formula & space group & experiment & functional & volume [Å³/atom] \\
\hline
Ca11Te9Cl4 & R-3m & - & r2SCAN+rVV10 & 30.2 \\
Sc3GaO6 & R-3, No. 148 & - & PBE0 & 11.3 \\
NbNiSi & Pnma, No. 62 & - & r2SCAN & 13.4 \\
BaSn2H & P3m1, No. 156 & - & r2SCAN+rVV10 & 27.3 \\
Hf2RePd & Fm-3m & - & r2SCAN+rVV10 & 17.5 \\
Rh2IrPd & R-3m, No. 166 & - & r2SCAN & 14.1 \\
CuAuO3 & Cc, No. 9 & - & r2SCAN+rVV10 & 11.3 \\
LuNi2Si2 & I4/mmm, No. 139 & - & r2SCAN & 14.2 \\
LaCo2B2C & I4/mmm, No. 139 & - & r2SCAN & 11.7 \\
rucklidgeite (PbBi2Te4) & - & - & r2SCAN+rVV10 & 34.6 \\
Pb2TeI2 & P-3m1, No. 164 & - & r2SCAN+rVV10 & 39.2 \\
Li2Cu3Ge & R-3m & - & r2SCAN & 13.8 \\
BaPdSn3 & I4mm, No. 107 & - & r2SCAN+rVV10 & 26.9 \\
Ca3AlP3 & Pnma, No. 62 & - & r2SCAN+rVV10 & 22.6 \\
Bi3Rh3W5O24 & P1, No. 1 & - & r2SCAN & 12.7 \\
NbRuAs & F-43m, No. 216 & - & r2SCAN & 17.4 \\
Ba2NiCoO6 & C2/m, No. 12 & - & r2SCAN+U & 13.3 \\
Sc2TiO5 & C2/m, No. 12 & - & r2SCAN & 11.3 \\
BaBe2Se3 & Cmcm, No. 63 & - & r2SCAN+rVV10 & 22.6 \\
CsZrSnF7 & P-1, No. 2 & - & r2SCAN & 18.0 \\
Rb2PdH6 & Fm-3m, No. 225 & - & r2SCAN & 17.2 \\
YRh5 & P6/mmm, No. 191 & volume = 16.38 Å³/atom (diffraction) & r2SCAN+rVV10 & 16.5 \\
BaCuN & Cmcm, No. 63 & BaCuN (C2/c): volume = 20.67 Å³/atom (diffraction) & r2SCAN+rVV10 & 21.3 \\
2H-WS2 & P6_3/mmc, No. 194 & volume = 17.68 Å³/atom (diffraction) & r2SCAN+rVV10 & 18.1 \\
RbZnScF6 & F-43m, No. 216 & - & r2SCAN & 15.0 \\
KBaSc(BO3)2 & R3m & - & PBEsol & 12.4 \\
UFe2As2 & I4/mmm & - & r2SCAN & 17.3 \\
RhTeBr & R-3m, No. 166 & - & vdW-DF-cx & 24.0 \\
La2ZnTiO6 & Fm-3m, No. 225 & La2ZnTiO6 (P21/c): volume = 12.33 Å³/atom (diffraction) & r2SCAN & 12.1 \\
Th2Ga & I4/mcm & volume = 27.75 Å³/atom (diffraction) & PBE & 27.8 \\
M'-LuTaO4 & - & volume = 11.92 Å³/atom (diffraction) & r2SCAN & 11.9 \\
LaHoAl4 & P6/mmm, No. 191 & - & r2SCAN & 22.4 \\